Simulation summary

[hybrid DFT (HSE06)] HgGeS (Imm2): computed energy band gap = 0.45 eV
[DFT (r2SCAN)] MgTiAs2O8 (Cmm2, No. 35): magnetic moment = 0.00 μB per atom
[hybrid DFT (HSE06)] Cu2Ti3Nb2O12 (P-1, No. 2), spin polarization neglected: mean atomic volume = 12.2 Å³ per atom
[r2SCAN+rVV10] Bi2O3 (Fd-3m): incompressibility = 41 GPa; vs lab value: Bi2O3 (alpha, monoclinic, P21/c): bulk modulus = 85.4 GPa (powder, 300 K, high-pressure synchrotron XRD)
[hybrid DFT (HSE06)] CuBeO2 (P4_2/mmc, No. 131), temperature: 300 (remark: without scattering by spins): κph at 300 K along the most thermally conductive direction, from the BTE at the HSE06 level = 84.75 W/m-K, Tr(κL)/3 of the isotope-pure crystal at 300 K from the phonon Boltzmann equation with HSE06 = 74.51 W/m-K, κL along a at 300 K (HSE06, BTE) = 84.75 W/m-K, κL along b at 300 K (BTE, HSE06) = 84.75 W/m-K, lattice part of the thermal conductivity parallel to c at 300 K (Boltzmann transport theory, HSE06 hybrid DFT) = 43.13 W/m-K
[DFT (r2SCAN)] chalcopyrite MgSiAs2, temperature: 300: κL along c at 300 K (r2SCAN-BTE) = 21.49 W/m-K
[hybrid DFT (HSE06)] HfOSe (P2_13, No. 198): computed minimum vertical gap between the valence and conduction bands = 4.16 eV, computed electronic band gap Eg with SOC included = 3.19 eV
[r2SCAN+rVV10] TlBiW2O8 (I-4, No. 82): computed minimum vertical gap between the valence and conduction bands = 1.94 eV